Calculated properties

CuHgBa2 (R3m) by TASK → density of states within about 0.2 eV of the Fermi level 0.892 states/eV per atom, mean Fermi velocity 3.569 10⁵ m/s
AlNi2W (P6_3/mmc) by SCAN → density of states within about 0.2 eV of the Fermi level 0.673 states/eV per atom
Pd5YTe (P4/mmm) by LDA → density of states within about 0.2 eV of the Fermi level 0.384 states/eV per atom
NbSi2 (Cmcm), +2.4% biaxial strain in the (001) plane by LDA → density of states within about 0.2 eV of the Fermi level 0.443 states/eV per atom
Ba2ScO3 (Immm) by PBEsol → density of states within about 0.2 eV of the Fermi level 0.136 states/eV per atom
Ni2CoPtSi2 (P4mm) by LDA → density of states within about 0.2 eV of the Fermi level 0.560 states/eV per atom
Ni2PdVGe2 (P4mm), at 5 GPa by r2SCAN → density of states within about 0.2 eV of the Fermi level 0.833 states/eV per atom
La4Sc (I4/m) by HSE06 → density of states within about 0.2 eV of the Fermi level 1.207 states/eV per atom
In4NPAs2 (P3m1), -1.5% biaxial strain in the (10-10) plane by LDA → density of states within about 0.2 eV of the Fermi level 0.089 states/eV per atom
PtCoSi2 (P21) by optB88-vdW → density of states within about 0.2 eV of the Fermi level 0.387 states/eV per atom
L12 AlNi3, +2% uniaxial strain along [001], other dimensions held by LDA+SOC → density of states within about 0.2 eV of the Fermi level 1.060 states/eV per atom, largest spin moment on one atom 0.203 μB, largest orbital moment on one atom, in size 0.013 μB [experimental value: unstrained AlNi3 (cubic Cu3Au type (L1_2), Pm-3m): ordered moment 0.075 μB (for Ni, magnetisation)]
CoTe5 (P2/m), at 2 GPa by PBEsol → density of states within about 0.2 eV of the Fermi level 0.589 states/eV per atom
PbCdCu2Se2Te2 (Fmm2), at 2 GPa by r2SCAN → density of states within about 0.2 eV of the Fermi level 0.212 states/eV per atom
Zr2ScGe6 (P6/mmm) by SCAN+rVV10 → density of states within about 0.2 eV of the Fermi level 0.526 states/eV per atom
PdRu3Y4 (P4/mmm) by r²SCAN+SOC → density of states within about 0.2 eV of the Fermi level 0.500 states/eV per atom
ZnBa (P4/mmm), on the lattice of BaMg by HSE06 → density of states within about 0.2 eV of the Fermi level 0.782 states/eV per atom, mean Fermi velocity 5.639 10⁵ m/s